- K$_{2}$AgSbCl$_{6}$ (space group No. 225): HSE06@PBE theoretical bandgap energy 2.12 eV
- LiInBr$_{2}$I$_{2}$ (space group No. 10), -1% biaxial strain in the (100) plane: PBE+D4 theoretical bandgap energy 1.38 eV
- AuBr (space group No. 138), +0.8% biaxial strain in the (001) plane: PBE0@PBE theoretical bandgap energy 3.20 eV
- In8Te3Se3S2 (space group P3m1), +4.5% shear strain between [1-100] and [0001]: rVV10 theoretical bandgap energy 0.00 eV
- ordered Ge$_{0.25}$Si$_{0.75}$ (space group No. 156), at 8 GPa: HSE06 theoretical bandgap energy 0.76 eV
- RbInTi2O6 (space group I-42m), at 4 GPa: AM05 theoretical bandgap energy 1.70 eV
- ordered Ga$_{1.5}$Al$_{0.5}$O$_{3}$ (space group No. 8), +3.6% uniaxial strain along [100]: HSE06@PBE theoretical bandgap energy 4.37 eV [measured: Ga1.5Al0.5O3 (alloy, monoclinic beta, C2/m): band gap 5.15 eV (film, XPS energy loss onset)]
- anatase HfO$_{2}$, +1% biaxial strain in the (001) plane, other dimensions held: LDA theoretical bandgap energy 4.35 eV [measured: unstrained HfO2 (amorphous): band gap 5.7 eV (electron energy loss spectroscopy)]
- WMoO6 (space group Cmm2), at 9 GPa: HSE06@PBE theoretical bandgap energy 2.60 eV
- WMoSTe$_{3}$ (space group No. 156): rev-vdW-DF2 theoretical bandgap energy 0.23 eV
- Hf$_{3}$Co$_{4}$Ni$_{2}$Si$_{6}$ (space group No. 22), +1% biaxial strain in the (001) plane: PBE theoretical bandgap energy 0.00 eV
- SnZnSe$_{2}$ (space group No. 187): LDA theoretical bandgap energy 0.79 eV
- θ-Al$_{2}$Cu, at 3 GPa: LDA theoretical bandgap energy 0.00 eV [measured: Al2Cu (Al2Cu type, I4/mcm) at ambient pressure: band gap 0 eV (a metal, no gap)]
- Si$_{3}$CGe$_{2}$ (space group No. 156): PBEsol theoretical bandgap energy 0.00 eV
- Pb$_{2}$ZrTiO$_{6}$ (space group No. 107): HSE06 theoretical bandgap energy 3.42 eV
- ordered Hf$_{0.75}$Zr$_{0.25}$O$_{2}$ (space group No. 12), -1% biaxial strain in the (001) plane: r²SCANh theoretical bandgap energy 5.36 eV
- ordered Sn$_{0.25}$Si$_{0.25}$Ge$_{0.5}$ (space group No. 160), +0.8% biaxial strain in the (0001) plane: LDA theoretical bandgap energy 0.00 eV
- 4H-SiC, -1% biaxial strain in the (0001) plane: LDA theoretical bandgap energy 2.19 eV [measured: unstrained SiC (4H polytype, P63mc): band gap 3.26 eV]
- Ca$_{2}$ScNbO$_{6}$ (space group No. 25), on the lattice of Sr2ScNbO6: PBE theoretical bandgap energy 2.30 eV
- cubic perovskite KNbO$_{3}$, +2.25% shear strain between [001] and [110]: HSE03 theoretical bandgap energy 2.47 eV
- Ca2SnPBr3 (space group P4/mmm): rev-vdW-DF2 theoretical bandgap energy 0.00 eV
- Ga6AlP2As5 (space group R3m): LDA theoretical bandgap energy 0.75 eV
- ZrGeSi$_{2}$O$_{8}$ (space group No. 6): GW (G₀W₀@PBE) theoretical bandgap energy 3.41 eV
- Ba$_{3}$GeSe$_{4}$ (space group No. 123): r2SCAN theoretical bandgap energy 1.42 eV